HfNi2Si2 (Fmmm) | DFT (PBEsol) | v$_{t}$ (polycrystal) 3.122 km s⁻¹ | Debye temperature from elastic constants 439.3 K
LaSr (P4/mmm, no. 123) | DFT (PBEsol) | v$_{t}$ (polycrystal) 1.402 km s⁻¹ | Debye temperature from elastic constants 135.0 K
Al3P2N (Imm2) | DFT (LDA) | v$_{t}$ (polycrystal) 4.806 km s⁻¹ | Debye temperature from elastic constants 630.6 K
Bi$_{2}$Ni$_{2}$ScY (P-4m2, no. 115) | DFT (PBEsol) | v$_{t}$ (polycrystal) 2.519 km s⁻¹ | Debye temperature from elastic constants 303.3 K
Al$_{2}$InPAs$_{2}$ (I-4m2, no. 119) | DFT (LDA) | v$_{t}$ (polycrystal) 3.028 km s⁻¹ | Debye temperature from elastic constants 352.6 K
TaV2B6 (R-3m) | PET-OMAD-S (machine-learned potential) | v$_{t}$ (polycrystal) 5.232 km s⁻¹ | Debye temperature from elastic constants 851.0 K
Al$_{4}$OsRu (Cmmm, no. 65) | PET-OMAD-S (machine-learned potential) | v$_{t}$ (polycrystal) 3.719 km s⁻¹ | Debye temperature from elastic constants 512.7 K
Sr$_{2}$TeSe (P4/mmm, no. 123) | DFT (PBE) | v$_{t}$ (polycrystal) 2.249 km s⁻¹ | Debye temperature from elastic constants 227.4 K
Rb6Te2Se (Immm) | DFT (PBEsol) | v$_{t}$ (polycrystal) 1.348 km s⁻¹ | Debye temperature from elastic constants 124.1 K
cubic Mg$_{2}$Si, +1.5% [001] uniaxial strain | DFT (PBEsol) | v$_{t}$ (polycrystal) 4.668 km s⁻¹ | Debye temperature from elastic constants 552.8 K; vs expt.: unstrained Mg2Si (Fm-3m): Debye temperature = 578 K (from elastic constants, from measured elastic constants)
zinc-blende GaSb (F-43m), -2.4% biaxial strain in the (001) plane | DFT (PBEsol) | v$_{t}$ (polycrystal) 2.328 km s⁻¹ | Debye temperature from elastic constants 254.9 K; vs expt.: unstrained GaSb (F-43m): transverse speed of sound = 2.52 km/s, Debye temperature = 266 K (referred to 0 K)
Zn4Te3Se (P-43m) | PET-OMAD-S (machine-learned potential) | v$_{t}$ (polycrystal) 2.053 km s⁻¹ | Debye temperature from elastic constants 228.8 K
AlSc$_{2}$N$_{3}$ (I4/mmm, no. 139), +4.5% [001] uniaxial strain | DFT (PBEsol) | v$_{t}$ (polycrystal) 6.116 km s⁻¹ | Debye temperature from elastic constants 913.0 K
MgZnTe2 (P-4m2) | DFT (PBEsol) | v$_{t}$ (polycrystal) 1.852 km s⁻¹ | Debye temperature from elastic constants 197.9 K
Mo$_{2}$TiB$_{6}$ (R-3m, no. 166) | PET-OMAD-S (machine-learned potential) | v$_{t}$ (polycrystal) 5.164 km s⁻¹ | Debye temperature from elastic constants 831.6 K
ScAlN2 (P4/mmm) | DFT (LDA) | v$_{t}$ (polycrystal) 6.622 km s⁻¹ | Debye temperature from elastic constants 1019 K
wurtzite ZnO, biaxial ε$_{∥}$ = +1%, (0001) plane | DFT (PBEsol) | v$_{t}$ (polycrystal) 2.662 km s⁻¹ | Debye temperature from elastic constants 391.3 K; vs expt.: unstrained ZnO (zincite, P63mc): transverse speed of sound = 2.95 km/s, Debye temperature = 410 K (from elastic constants)
AlRu$_{4}$Si$_{3}$ (Im-3m, no. 229) | DFT (PBEsol) | v$_{t}$ (polycrystal) 3.786 km s⁻¹ | Debye temperature from elastic constants 543.7 K
AlGaP$_{2}$ (P3m1, no. 156), biaxial ε$_{∥}$ = -2%, (0001) plane | DFT (PBEsol) | v$_{t}$ (polycrystal) 3.799 km s⁻¹ | Debye temperature from elastic constants 467.1 K
Li$_{4}$K$_{4}$Te$_{3}$S (I4mm, no. 107) | PET-OMAD-S (machine-learned potential) | v$_{t}$ (polycrystal) 2.079 km s⁻¹ | Debye temperature from elastic constants 227.7 K
SrBa$_{3}$S$_{4}$ (Pm-3m, no. 221) | PET-OMAD-S (machine-learned potential) | v$_{t}$ (polycrystal) 2.463 km s⁻¹ | Debye temperature from elastic constants 260.2 K
GeSi7 (P-4m2) | DFT (PBEsol) | v$_{t}$ (polycrystal) 4.696 km s⁻¹ | Debye temperature from elastic constants 567.0 K
BeSO4 (I-4), +1.2% biaxial strain in the (001) plane | DFT (PBEsol) | v$_{t}$ (polycrystal) 3.659 km s⁻¹ | Debye temperature from elastic constants 520.0 K
ZnMgSSe (P3m1, no. 156), biaxial ε$_{∥}$ = -0.5%, (0001) plane | DFT (PBEsol) | v$_{t}$ (polycrystal) 2.377 km s⁻¹ | Debye temperature from elastic constants 282.6 K
BiSc$_{2}$Sb (P4/mmm, no. 123) | DFT (PBEsol) | v$_{t}$ (polycrystal) 2.232 km s⁻¹ | Debye temperature from elastic constants 252.1 K
Hg$_{4}$Te$_{3}$S (P-43m, no. 215) | Stillinger-Weber (force field) | v$_{t}$ (polycrystal) 1.405 km s⁻¹ | Debye temperature from elastic constants 149.1 K
SnSi$_{3}$ (P-4m2, no. 115), -2.4% [100] uniaxial strain | DFT (PBEsol) | v$_{t}$ (polycrystal) 3.459 km s⁻¹ | Debye temperature from elastic constants 403.5 K
Al$_{4}$ZnMgO$_{8}$ (F-43m, no. 216) | rigid-ion Morse (force field) | v$_{t}$ (polycrystal) 4.502 km s⁻¹ | Debye temperature from elastic constants 713.2 K
Sn$_{2}$Ga$_{3}$Ca$_{3}$GeH$_{3}$ (R3, no. 146) | PET-OMAD-S (machine-learned potential) | v$_{t}$ (polycrystal) 2.379 km s⁻¹ | Debye temperature from elastic constants 297.1 K
AlBPSb (P3m1), +1.6% uniaxial strain along [0001] | DFT (PBEsol) | v$_{t}$ (polycrystal) 3.799 km s⁻¹ | Debye temperature from elastic constants 465.0 K
wurtzite ZnS, biaxial ε$_{∥}$ = +3%, (0001) plane | DFT (PBEsol) | v$_{t}$ (polycrystal) 2.858 km s⁻¹ | Debye temperature from elastic constants 349.7 K; vs expt.: unstrained ZnS (F-43m): transverse speed of sound = 2.78 km/s (from the shear modulus and density); unstrained ZnS (phase not stated): Debye temperature = 315 K
MgHf$_{2}$B$_{6}$ (R-3m, no. 166) | PET-OMAD-S (machine-learned potential) | v$_{t}$ (polycrystal) 4.693 km s⁻¹ | Debye temperature from elastic constants 720.5 K